| compound | symmetry | experiment | method | remark | result |
|---|---|---|---|---|---|
| Eu2PdSi3 | P6/mmm | - | r²SCAN | - | largest atomic magnetic moment 6.76 μ_B; saturation magnetisation μ_0M_s 0.63 T; magnitude of the spin polarisation P at the Fermi energy 57 %; energy by which FM order is favored over the best competing order -12 meV per magnetic atom |
| Cs3CoI5 | Fm-3m | - | PBE | - | largest atomic magnetic moment 2.31 μ_B; saturation magnetisation μ_0M_s 0.00 T; energy by which FM order is favored over the best competing order -1 meV per magnetic atom |
| gadolinium orthoferrite (GdFeO3) | - | saturation magnetisation 0.0094 T (orthoferrite, weak net moment) | r2SCAN+U | - | largest atomic magnetic moment 6.85 μ_B; saturation magnetisation μ_0M_s 0.00 T; energy by which FM order is favored over the best competing order -113 meV per magnetic atom |
| UTaB4 | P6/mmm | - | r²SCAN | the magnetic order is undecided | largest atomic magnetic moment 0.95 μ_B; saturation magnetisation μ_0M_s 0.00 T; magnitude of the spin polarisation P at the Fermi energy 0.0 %; energy by which FM order is favored over the best competing order -2 meV per magnetic atom |
| Ba3FeIrO7 | I4mm | - | r²SCAN | the magnetic order is undecided | largest atomic magnetic moment 3.55 μ_B; saturation magnetisation μ_0M_s 0.00 T; magnitude of the spin polarisation P at the Fermi energy 0.0 %; energy by which FM order is favored over the best competing order -0.8 meV per magnetic atom |
| FeNbO4 | C2/m | - | r2SCAN+U | - | largest atomic magnetic moment 3.93 μ_B; saturation magnetisation μ_0M_s 0.00 T; energy by which FM order is favored over the best competing order -85 meV per magnetic atom |
| Fe3Cl8 | C2 | - | r²SCAN | - | largest atomic magnetic moment 3.70 μ_B; saturation magnetisation μ_0M_s 0.26 T |
| Ca8Mn2Se3S7 | R-3m | - | r2SCAN+rVV10 | - | largest atomic magnetic moment 4.45 μ_B; saturation magnetisation μ_0M_s 0.00 T; energy by which FM order is favored over the best competing order -35 meV per magnetic atom |
| NiPd2H | P-3m1 | - | r²SCAN | - | largest atomic magnetic moment 1.10 μ_B; saturation magnetisation μ_0M_s 0.00 T; magnitude of the spin polarisation P at the Fermi energy 0.0 %; energy by which FM order is favored over the best competing order -13 meV per magnetic atom |
| iron tungstate | Pc | FeWO4 (P2/c): ordered moment 4.75 μB (for Fe, 30 K, neutron powder diffraction) | r2SCAN+U | the magnetic order is undecided | largest atomic magnetic moment 3.46 μ_B; saturation magnetisation μ_0M_s 0.62 T; energy by which FM order is favored over the best competing order 0.0 meV per magnetic atom |
| Ac2NiCoO6 | Fm-3m | - | r2SCAN+U | - | largest atomic magnetic moment 1.54 μ_B; saturation magnetisation μ_0M_s 0.29 T; magnitude of the spin polarisation P at the Fermi energy 100 %; energy by which FM order is favored over the best competing order 15 meV per magnetic atom |
| KBaFeRhO6 | F-43m | - | r2SCAN+U | - | largest atomic magnetic moment 3.88 μ_B; saturation magnetisation μ_0M_s 0.00 T |
| KFe2Se2 | I4/mmm | - | PBEsol | - | largest atomic magnetic moment 0.96 μ_B; saturation magnetisation μ_0M_s 0.00 T; magnitude of the spin polarisation P at the Fermi energy 0.0 %; energy by which FM order is favored over the best competing order -70 meV per magnetic atom |
| stannite-type CuMn2InSe4 | I-42m | - | r²SCAN | - | largest atomic magnetic moment 4.23 μ_B; saturation magnetisation μ_0M_s 0.00 T; energy by which FM order is favored over the best competing order -83 meV per magnetic atom |
| SrCoO2 | I-42d | - | r2SCAN+U | - | largest atomic magnetic moment 2.47 μ_B; saturation magnetisation μ_0M_s 0.00 T; energy by which FM order is favored over the best competing order -12 meV per magnetic atom |
| Cu4Mn7O16 | P2/m | - | r²SCAN | - | largest atomic magnetic moment 2.78 μ_B; saturation magnetisation μ_0M_s 0.89 T; energy by which FM order is favored over the best competing order 7.2 meV per magnetic atom |